Vashishta (force field) predicts that alpha-quartz silica (space group P3_221) has a volume of 12.6 A^3/atom. In experiments on SiO2 (P3221), the volume is 12.56 Å³/atom (diffraction).